When AgAl₂AsTe₂ (I4̄m2) is calculated with r²SCAN, the theoretical band gap is 1.25 eV. We ran HSE06+D3(BJ) on Ta₂Se (P4/nmm) and found that its theoretical band gap is 0.00 eV. Experimentally, Ta2Se (P4/nmm) has a band gap of 0 eV (a metal, no gap). We ran DD-PBE0 on Cu2SiS3 (Imm2) (-2.25% biaxial strain in the (010) plane, other dimensions held) and found that its theoretical band gap is 1.24 eV. Experiment gives unstrained Cu2SiS3 (phase not stated) a band gap of 2.56 eV. When L12 PtPd3 (Pm-3m) (-3% biaxial strain in the (001) plane) is calculated with SCAN, the theoretical band gap is 0.00 eV. We ran LDA on SrAgCuSi2 (F222) and found that its theoretical band gap is 0.00 eV. When Cu2InScO4 (P2/m) is calculated with BLYP, the theoretical band gap is 1.48 eV. We ran PBEsol on ordered In₀.₇₅Ga₀.₂₅Bi (I4̄2m) (using the In₃GaSb₄ cell parameters) and found that its theoretical band gap is 0.00 eV. When Ru₃AgNi₂ (P3m1) is calculated with HSE06, the theoretical band gap is 0.00 eV. We ran HSE06 on zinc-blende BP (-3.6% strain along [001], no Poisson relaxation) and found that its theoretical band gap is 1.38 eV. Measurements on unstrained BP (F-43m) find a band gap of 2.1 eV. We ran evGW0@r2SCAN on Cs₂BiOF₅ (I4mm) (using the Cs₂SbOF₅ cell parameters) and found that its theoretical band gap is 5.53 eV. When Ti2RuSi2 (P4/mbm) is calculated with TPSS, the theoretical band gap is 0.00 eV. When SnS₂ (Pnnm) is calculated with HSE06, the theoretical band gap is 0.52 eV. Measurements on SnS2 (P-3m1) find a band gap of 2.22 eV (single crystal, n-type, grown by chlorine vapor transport). We ran HSE06 on CaSnTe₂ (P4/mmm) and found that its theoretical band gap is 0.65 eV. When Ti₂N (P3̄m1) (+3.6% shear, axes [112̄0] and [11̄00]) is calculated with HSE03, the theoretical band gap is 0.00 eV. We ran MGGAC on Rb₂AuH₅ (I4mm) (using the Cs₂AuH₅ cell parameters) and found that its theoretical band gap is 2.30 eV. When Zr₃PdPt₂Zn₃In₃ (Imm2) is calculated with HSEsol, the theoretical band gap is 0.00 eV. We ran revPBE0 on TlCaRhI₆ (P312) and found that its theoretical band gap is 2.93 eV. When CdSiN₂ (I4̄2d) (-2.4% biaxial strain parallel to (001)) is calculated with DD-RSH-CAM, the theoretical band gap is 3.59 eV. We ran evGW@r2SCAN on ordered Sr₀.₇₅Ca₀.₂₅Se (Cmmm) and found that its theoretical band gap is 4.04 eV. When Hf₂SnSe₅Te (Cm) is calculated with r2SCAN+D3(BJ) (remark: doubtful: the gap is so narrow that the bands may be crossed or inverted), the theoretical band gap is 0.14 eV. We ran GW (G₀W₀@HSE06) on FeNbO4 (Pnc2) (on the lattice of ScNbO4) and found that its theoretical band gap is 3.86 eV. Measurements on unstrained FeNbO4 (alloy, Pbcn) find a band gap of 2.08 eV (photoelectrochemical spectral response). We ran r2SCAN-L on Ga₂Te₃ (R3̄m) (using the In₂Te₃ cell parameters) and found that its theoretical band gap is 0.00 eV. When unstrained Ga2Te3 (F-43m) is measured, the band gap is 1.3 eV. When Si₅C (I4̄m2) (under 10 GPa) is calculated with mBEEF, the theoretical band gap is 0.00 eV. When Na2ZnSnSTe3 (Cm) is calculated with PBEsol, the theoretical band gap is 0.00 eV. When Ti₄NiAu (P4/mmm) is calculated with HSE06, the theoretical band gap is 0.00 eV. When Ca2CdTe2S (Immm) (on the lattice of Ca2MgTe2S) is calculated with WC, the theoretical band gap is 0.80 eV. When CuCoS₂ (P2₁/m) is calculated with B1WC, the theoretical band gap is 1.21 eV. When SnSi3 (P3m1) is calculated with HSE06, the theoretical band gap is 0.49 eV. We ran SOGGA11 on TiRhNi₂ (P4/mmm) and found that its theoretical band gap is 0.00 eV. We ran PBEsol on CsRbAg2S2 (P4mm) and found that its theoretical band gap is 0.66 eV. We ran HSE06 on CaAg₂ (Imma) (-1.5% biaxial strain parallel to (010)) and found that its theoretical band gap is 0.00 eV. When TaNb₂Ru₂N₅ (P3m1) is calculated with BEEF-vdW, the theoretical band gap is 0.00 eV.